We ran PBEsol on ordered Ta0.4Nb0.6N in P-6m2, hexagonal (remark: doubtful) and found that its density of states within about 0.2 eV of the Fermi energy is 0.084 states/eV per atom.

When PbHgSe2 in P-6m2 (at 0.5 GPa) is calculated with PBE+D3(BJ), the ΔV/V is -1.818 %.

When ordered Zr0.5Ti0.5N in R-3m, rhombohedral is calculated with r²SCAN, the volumetric mass density is 6.413 g/cm3, the nearest-neighbor distance averaged over all atoms is 2.189 Å, the cell parameter a is 3.133 Å, the unit-cell parameter c is 15.27 Å and the ⟨d⟩ from the Ti site to its 6 NNs is 2.165 Å.

We ran MACE-MPA-0 (machine-learned potential) on BaMgSe2 in R-3m (at 2 GPa) and found that its volume is 27 Å3/atom.

We ran PBEsol on In2GaAlN4 in P3m1 and found that its mh* (harmonic average over directions) is 0.267 m_e.

When LaNbO4 in I41/a (-1% biaxial strain in the (001) plane) is calculated with PBE, the volume is 14 Å3/atom. Experiment gives unstrained LaNbO4 (C2/c) a volume of 13.85 Å³/atom (diffraction).

When HfCo2 in Fd-3m, cubic is calculated with CHGNet 0.3.0 (machine-learned potential), the volume is 13 Å3/atom. Experiment gives it a volume of 13.68 Å³/atom (diffraction).

When ordered Ge0.5Si0.5O2 in P2_1, monoclinic (+1.6% uniaxial strain along [001]) is calculated with mBJ (remark: doubtful), the mh* (harmonic average over directions) is 3.734 m_e.

When AgS in I4_1/acd, tetragonal is calculated with PBEsol, the volumetric mass density is 6.278 g/cm3, the nearest-neighbor distance averaged over all atoms is 2.436 Å, the cell parameter a is 7.712 Å, the unit-cell parameter c is 9.956 Å and the ⟨d⟩ from the S site to its 3 NNs is 2.467 Å.

When hcp iron (+3.38% shear strain between [1-100] and [11-20]) is calculated with MEAM (force field), the strain energy Es is -1.913 meV/atom and the σ_shear is 1.001 GPa.

When HfFeCoNi in Pmm2, orthorhombic is calculated with vdW-DF-cx, the magnetization M is 0.9 μB per atom.

We ran PBE on SrCa6Ge in P4/mmm, tetragonal (on the lattice of SrCa6Pb) and found that its calculated bandgap energy is 0.0 eV.

We ran GW (G0W0@PBE) on LaAgZnAs2 in P3m1, trigonal and found that its calculated minimum vertical band gap is 0.252 eV.

We ran r²SCAN+D3(BJ) on mercury(I) tellurite in Pma2, orthorhombic and found that its calculated minimum vertical band gap is 2.722 eV.

We ran rev-vdW-DF2 on Pb8C7Ge in P3m1, trigonal and found that its volume is 20 Å3/atom.

When ordered Ge1.5Sn1.5N4 in P-6, hexagonal (-1.2% biaxial strain in the (0001) plane) is calculated with PBE, the strain energy Es is 3.242 meV/atom and the direction-averaged in-plane stress σip (positive for tension) is -2.765 GPa.